As measured, ZnSiO3 (C2/c) has a volume of 11.05 Å³/atom (diffraction). With rigid-ion Morse (force field), we obtain for ZnSiO3 ilmenite a volume of 9.1 A^3/atom.
Calculations on SrMn3O6 (C2/m, no. 12) with DFT-r2SCAN yield a largest local spin magnetic moment μ_spin of 3.630 μB.
Calculations on ordered Ba0.5Sr0.5Cl2 (P4/mmm, no. 123) with DFT (LDA) yield an average electron effective mass of 0.39 m₀.
Calculations on BaSrTiSnO6 (I-4, no. 82) with MACE-MPA-0+D3(BJ) (machine-learned potential) yield a volume of 13.1 A^3/atom.
Experimentally, Mg0.5Zn0.5O (alloy) has a band gap of 4.5 eV (film, metastable solid solution). With GW (G0W0 from LDA), we obtain for ordered Mg0.5Zn0.5O (P3m1, no. 156) a calculated band gap Eg of 3.70 eV.
With PET-OMat-S (machine-learned potential), we obtain for ordered Sn0.25Si0.25Ge0.5 (P3m1, no. 156) (biaxially strained by +1.5% in the (0001) plane) a strain energy per atom of 4.568 meV/atom and a ⟨σ∥⟩ (tension positive) of 1.844 GPa.
When unstrained CdF2 (Fm-3m) is measured, the shear modulus is 33 GPa and the C44 is 21.75 GPa. When unstrained CdF2 (cubic, Fm-3m) is measured, the C11 is 184 GPa. When unstrained CdF2 (fluorite, Fm-3m) is measured, the C12 is 66.74 GPa (single crystal, 300 K, ultrasonic). Calculations on fluorite CdF2 (Fm-3m) (on the lattice of CaF2) with DFT-PBEsol yield a shear modulus (VRH average) of 28.09 GPa, an aggregate Young's modulus Y (VRH) of 76.83 GPa, a C11 of 170.2 GPa, a C12 of 59.93 GPa and a C44 of 17.25 GPa.
With PBE+D3(BJ), we obtain for MgSn5O6 (Pm, no. 6) (external pressure of 2.5 GPa) an average electron effective mass of 0.50 m₀.
Calculations on CaMnAsBi (I4/mmm) with DFT-r2SCAN yield a largest local spin magnetic moment μ_spin of 3.909 μB.
Calculations on Ba2TiRuO6 (Fm-3m) (started as Fm-3m) with DFT-PBE yield a net magnetization of 0.20 μ_B/atom.
Calculations on Y2AlN3 (R3) with HSE06@PBE yield a calculated band gap Eg of 3.65 eV.
With LAK, we obtain for ordered Zr0.5Ti0.5Si (Cmmm, no. 65) (remark: doubtful) a Fermi velocity averaged over the Fermi surface of 3.730 10⁵ m/s.
Calculations on TiNb2N3 (C2/m, no. 12) (biaxially strained by +1.5% in the (001) plane) with DFT-PBEsol yield a longest Ti bond length in the first coordination shell of 2.142 angstrom and an εzz (z normal to the (001) plane) of -1.139 %.
With DFT-PBE, we obtain for cubic Laves phase Be2Ta (external pressure of 12 GPa) a volume of 10.9 A^3/atom.
Calculations on NbCr5B3 (Pmma, no. 51) with DFT-PBE yield a largest local spin magnetic moment μ_spin of 0.000 μB.
Calculations on AlP2 (P6/mmm, no. 191) with DFT-PBEsol yield a volume of 15.3 A^3/atom.
With SCAN, we obtain for PbAl2HfO6 (Imm2, no. 44) an average electron effective mass of 1.15 m₀.
With DFT (LDA), we obtain for Zn2SSe (P3m1) a harmonic mean of the directional hole effective masses of 0.335 m₀.
Calculations on ordered In0.5Al0.5N (Cm, no. 8) with DFT-PBEsol yield a shortest In–X distance (X any atom) of 2.086 angstrom.
Calculations on In5Al2P2As5 (R3m, no. 160) with DFT-r2SCAN yield a volume of 26.0 A^3/atom.
With MACE-MPA-0 (machine-learned potential), we obtain for Ca2H3PO6 (P-62m, no. 189) (uniaxially strained by +3.6% along [0001], zero transverse strain) a strain energy per atom of 3.805 meV/atom and an axial stress under uniaxial loading (tensile positive) of 3.038 GPa.
Calculations on WO3 (Pm-3m) (+1% biaxial strain in the (001) plane) with DFT-r2SCAN yield a strain energy per atom of 5.512 meV/atom and a ⟨σ∥⟩ (tension positive) of 6.667 GPa.
Calculations on an ultrathin sheet of CoCl2 (biaxially strained in plane by +3.6%) with DFT (LDA) yield a vacuum work function of 6.17 eV.
With DFT-PBE, we obtain for Ni2Pd4Ge2Si (Pm, no. 6) a theoretical density of 9.260 g cm⁻³, an avg. NN distance rNN of 2.413 angstrom, a lattice parameter a of 6.450 angstrom, a cell parameter along the b axis of 3.468 angstrom, a unit-cell edge length c of 6.491 angstrom and a β angle of the conventional unit cell of 117.8 deg.
Calculations on Sn5Ge4Si (Cm) with PET-OMat-S (machine-learned potential) yield a shear modulus (VRH average) of 28.69 GPa, an aggregate Young's modulus Y (VRH) of 71.06 GPa, a Poisson's ratio (Hill) of 0.238, a hardness (Vickers, empirical estimate) of 4.333 GPa, a longitudinal wave velocity of the polycrystalline aggregate of 4.024 km/s and a transverse elastic wave velocity in the polycrystal of 2.358 km/s.
With DFT-PBE, we obtain for Hf3SnO8 (Amm2, no. 38) (uniaxially strained by -0.75% along [001]) a calculated band gap Eg of 2.86 eV.
Calculations on Al3AsSb2 (P3m1, no. 156) with DFT-r2SCAN yield a calculated Eg^dir of 0.827 eV.
With optB88-vdW, we obtain for Ta6AlSiC4 (P-6m2, no. 187) a volume of 13.1 A^3/atom.
With DFT-r2SCAN, we obtain for Te2Ta2S9 (Fdd2, no. 43) (remark: doubtful: it includes the strain energy of another functional's geometry) an E_form of -0.45 eV per atom.
In the lab, unstrained SiC (27-layer polytype, R3m) shows a volume of 10.34 Å³/atom (diffraction). With PET-OMAD-S (machine-learned potential), we obtain for 27R-SiC (R3m) (+1.5% uniaxial strain along [1-100]) a volume of 10.5 A^3/atom.
With DFT (LDA), we obtain for ordered Ta0.5Nb0.5Si0.75Ge0.25 (Pm, no. 6) (biaxially strained by +1.5% in the (001) plane) an average DOS within approximately ±0.2 eV of the Fermi level of 0.459 states/eV per atom.
Calculations on Ag2Ni3 (R-3m, no. 166) with DFT-r2SCAN yield an average DOS within approximately ±0.2 eV of the Fermi level of 0.833 states/eV per atom, a spin polarisation in the vicinity of the Fermi level of -65.40 % and a largest local spin magnetic moment μ_spin of 0.786 μB.